Calculated properties

| Formula | Symmetry | Case | Functional | Remark | Result | experiment |
|---|---|---|---|---|---|---|
| (110) OsAl surface | Pm3̄m | - | r2SCAN+rVV10 | - | E_surf 2.96 J m⁻² | - |
| Ru₂SiB₂ | Cmmm | - | r2SCAN meta-GGA | - | volume 10.2 Å³/atom | - |
| FeGe₂ | I4/mcm | - | DFT (PBEsol) | - | B0 149 GPa | - |
| ZnPd3P16F48 | F-43m | - | r2SCAN+rVV10 | - | calculated Eg 0.00 eV | - |
| ScAl3N4 | Cm | interstitial Ag | r2SCAN meta-GGA | with the framework broken | Eb of one added Ag atom -6.53 eV | - |
| (100) Tl₂SnSeS₂ surface | C2/m | - | r2SCAN meta-GGA | - | E_surf 0.07 J m⁻² | - |
| α-Zn₂V₂O₇ | - | - | HSE06 hybrid DFT | - | bulk modulus K at the HSE06 level 69 GPa; shear modulus (HSE06) 33 GPa; Young's modulus calculated with HSE06 85 GPa | bulk modulus 58 GPa (powder, synchrotron XRD under pressure) |
| Cd4MnTeSe4 | I-4 | - | r2SCAN+rVV10 | - | B0 52 GPa | - |
| MgBeSn₂P₄ | I4̄ | Bi incorporated on the Sn sublattice (Bi(Sn)) | r2SCAN, against HSE06's band edges | - | donor energy level below the bottom of the conduction band 1.21 eV; acceptor level above the VBM 1.23 eV; ionisation energy of the defect's deepest level with respect to the closer band edge 0.67 eV; defect emission peak energy 1.02 eV; classical barrier for nonradiative carrier capture 1.35 eV | - |
| Y5Fe2Te2 | Cmcm | - | r2SCAN+rVV10 | - | magnetic moment 0.00 μB/atom | - |
| double perovskite Bi₂NiMnO₆ | P2₁/c | - | r2SCAN+U | - | ΔEf -1.50 eV atom⁻¹ | - |
| La4S2Cl3 | P-3m1 | - | r2SCAN+rVV10 | - | magnetic moment 0.00 μB/atom | - |
| Pd15AuSb4 | P4/mmm | - | r2SCAN meta-GGA | - | calculated Eg 0.00 eV | - |
| Ba₄SbCl₅ | Immm | - | r2SCAN meta-GGA | - | volume 38.3 Å³/atom | - |
| RbLaO₂ | R3̄m | - | HSE06 hybrid DFT | - | calculated Eg (direct) 4.86 eV | - |
| GeI₂Br | C2/m | - | r2SCAN+rVV10 | - | modulus of rigidity 6 GPa; Young's modulus 14 GPa | - |
| Ga16Sn7OsO32 | Cm | - | r2SCANh | - | volume 14.6 Å³/atom | - |
| Ni₂BiTe | P6̄m2 | - | RPBE | on (0001) | double-layer capacitance (RPBE) 15.6 μF/cm²; DFT-RPBE potential of zero charge (pzc) -0.66 V | - |
| BaIn₂Sb₄ | Pnma | - | HSE06 hybrid DFT | - | calculated Eg (direct) 0.65 eV | band gap 0.1 eV (approximate) |
| Ti4Mo2Si5 | Ibam | - | r2SCAN meta-GGA | - | ΔEf -0.72 eV atom⁻¹ | - |
| ErFe₆Al₆ | Immm | - | r2SCAN meta-GGA | - | volume 14.0 Å³/atom | - |
| RuNb₇Si₈O₃₂ | I4̄2m | - | DFT (PBEsol) | - | ΔEf -2.50 eV atom⁻¹ | - |
| MgNi₂Ga | Fm3̄m | spin-unpolarized | r2SCAN meta-GGA | - | volumetric mass density 7.01 g/cm³; cohesive energy of the solid 3.77 eV atom⁻¹; D(EF) 0.559 per eV per atom | - |
| CaAl2Si6O16 | P1 | - | r2SCAN meta-GGA | - | volumetric mass density 2.45 g/cm³; energy above the convex hull of competing phases 43 meV atom⁻¹; cohesive energy of the solid 6.40 eV atom⁻¹ | - |